Computed values

compound & space group & method & volume per atom [Å^3/atom] & observed \\
\hline
CaIrSn$_{2}$ & #63 & r²SCAN & 22.2 & - \\
BaSbTe$_{3}$ & #19 & r2SCAN+rVV10 & 35.5 & volume 35.51 Å³/atom (diffraction) \\
RhIrB & #62 & r²SCAN & 11.8 & - \\
tetragonal dysprosium cobalt germanide (DyCo₂Ge₂) & I4/mmm & GGA-PBEsol & 15.2 & - \\